DFT results

| compound | space group | case | functional | remark | result | experiment |
|---|---|---|---|---|---|---|
| tetragonal MgNiP | P4/nmm | (1 0 0)-oriented surface, 11.3 Å thick | DFT-PBEsol | - | surface energy 1.22 J/m² | - |
| monoclinic Sr2AgPdNi4Au4 | C2 | - | DFT-r2SCAN | - | computed band gap 0.00 eV | - |
| tetragonal In3PAs2 | I-4m2 | (1 0 0)-oriented surface, 8.5 Å thick | DFT-HSE06 | - | computed smallest direct gap 1.615 eV | bulk In3PAs2 (alloy, F-43m): band gap = 0.7 eV (0 K, transmission edge and photoluminescence) |
| half-Heusler DyPdBi | - | Cu_Pd, site fraction 1/8 | DFT-r2SCAN | doubtful: it includes the strain energy of another functional's geometry | substitution energy -2.14 eV | - |
| MgSn2As2 | - | (11-20) slab, thickness: approx. 8 Å, indexing: ordered cell, substitution: Zn for outermost Sn | DFT-r2SCAN | - | electron affinity 4.62 eV | - |
| orthorhombic ordered SrYCuSe0.5S0.5Te2 | Amm2 | - | MVS | - | hole mass (harmonic mean over directions) 0.457 m_e | - |
| Cu3SbSe4 | Pmn21 | neutral Sb vacancy, 32-atom cell | DFT-r2SCAN | - | mean outward shift of the defect site's first shell of neighbours -0.092 Å; largest shift of a host atom 0.133 Å | - |
| trigonal ordered Mg0.5Hg0.25Zn0.25S | P3m1 | (11-20)-oriented surface, 6.0 Å thick | PET-MAD-S 1.6+D3(BJ) (machine-learned potential) | - | surface energy 0.64 J/m² | - |
| Hf5Te4 | I4/m | - | r2SCAN+D3(BJ) | - | volume 23.7 Å³ per atom | - |
| FePt2Ni | - | (100) slab, ca. 9 Å thick | DFT-r2SCAN | - | net moment 1.23 μB per atom | - |
| CoAsS | Pmn21 | (010) surface, 9.1 Å film | DFT-HSE06 | - | computed band gap 0.00 eV | bulk CoAsS (cobaltite, Pca21): band gap = 0.6 eV (298 K) |
| Bi3Sb3S2Te7 | P1 | sheet, 1 layer | r2SCAN+D4 | - | computed smallest direct gap 1.274 eV | - |
| tetragonal Cu2ZnGeTe4 | I-4 | Ta_Cu (site 2 of 2), site fraction 1/8 | MACE-MPA-0 (machine-learned potential) | - | substitution energy 1.52 eV | - |
| trigonal KNaPH | P3m1 | (11-20)-oriented surface, 12.4 Å thick | HISS | - | computed band gap 1.81 eV | - |
| Hf3ZrW4Ag4 | I4mm | - | PET-OMat-S (machine-learned potential) | - | shear modulus (Hill average) 59.65 GPa; Young's modulus (Hill average) 158.2 GPa; highest zone-centre vibration of the computed cell 205.3 cm⁻¹; energy of mixing from HfWAg and ZrWAg in the P4/nmm structure 1.903 meV/atom; Poisson's ratio (Hill average) 0.326; longitudinal speed of sound in a polycrystal 4.122 km/s | - |
| hexagonal Zr5Sn3S | P6_3/mcm | neutral V_Zr (17-fold site), calculated in a cell of 36 atoms | DFT-PBEsol | - | density of states within about 0.4 eV of the Fermi level 0.509 states/eV per atom | - |
| CsCl-type VRu | - | W_V, site fraction 1/16 | DFT-r2SCAN | - | density of states within about 0.4 eV of the Fermi level 1.293 states/eV per atom | - |
| triclinic Sn4Si4C5Ge3 | P1 | Al_Si (site 2 of 4), site fraction 1/8 | DFT-PBEsol | doubtful | substitution energy -0.23 eV | - |
| monoclinic Ru3Pt4NiAl4 | Cm | Pb_Pt (next to 3 Al and 5 Ru), site fraction 1/12 | r2SCAN+SOC | - | density of states within about 0.4 eV of the Fermi level 0.682 states/eV per atom | - |
| Au2Ag7 | P-62m | Zn substituting for Ag (11-fold site), 1 in 21 | DFT-r2SCAN | - | substitution energy -0.20 eV | - |
| rhombohedral ordered Cd0.4Zn0.6S0.2Se0.8 | R3m | neutral V_Cd (next to 4 Se), calculated in a cell of 30 atoms | r2SCAN+D3(BJ) | doubtful: the moment doesn't fit the electron count, so bands are partly filled on this k-mesh | net spin moment of the cell 0.839 μB; largest spin moment on one atom 0.109 μB | - |
| As4Se3 | R-3m | P substituting for As (3-fold site), 1 in 28 | rVV10 | - | substitution energy 0.23 eV | - |
| tetragonal RuCu4Au4 | I4/mmm | - | DFT-r2SCAN | - | lattice constant a 8.612 Å; lattice constant c 3.558 Å; density 14.39 g/cm³; mean distance to the nearest neighbour 2.637 Å; mean distance from Au to its 12 nearest neighbours 2.796 Å | - |
| tetragonal Ba3Ga2 | P4/mbm | - | GAM | - | density of states within about 0.4 eV of the Fermi level 1.340 states/eV per atom | - |
| monoclinic Ca3Pt2Rh2Ge4 | C2/m | Sn_Ge (3-fold site), site fraction 1/12 | r2SCAN+SOC | doubtful: it includes the strain energy of another functional's geometry | substitution energy 0.49 eV | - |
| monoclinic CaWO4 (calcium wolframate) | P2/c | (0 1 0)-oriented surface, 17.3 Å thick | DFT-r2SCAN | - | electron affinity 3.64 eV | - |
| rhombohedral Sn2BiTaO6 | R3 | - | DFT (LDA) | - | computed widest gap near the Fermi level 2.061 eV; computed gap between filled and empty levels 2.061 eV | - |
| Mg4PdAl | - | (100) slab, about 10 Å thick, with indium in place of the outermost magnesium | DFT-PBEsol | - | work function 4.07 eV | - |
| monoclinic Ca2Nb3O8 | C2/m | - | DFT-r2SCAN | - | lattice constant a 11.69 Å; lattice constant b 6.126 Å; lattice constant c 5.189 Å | - |
| rhombohedral Pt2PdNi4 | R3m | (11-20)-oriented surface, 4.0 Å thick | DFT-r2SCAN | - | work function 4.58 eV | - |
| antifluorite dimagnesium germanide | - | (1 1 0)-oriented surface, 9.0 Å thick | DFT-HSE06 | - | electron affinity 3.26 eV | - |
| cubic PdIn | Pm-3m | Fe_Pd, Fe doping level: 12.5% | DFT-HSE06 | doubtful | net spin moment of the cell 2.394 μB | - |